Computed values

BaSiN2 (space group I-42d) by RS-DDH → calculated smallest direct gap 3.851 eV; vs expt.: BaSiN2 (Cmce): band gap = 4.1 eV (powder, diffuse reflectance)
CsRbSe (space group P4/nmm, tetragonal) by CAM-B3LYP → calculated band gap 5.06 eV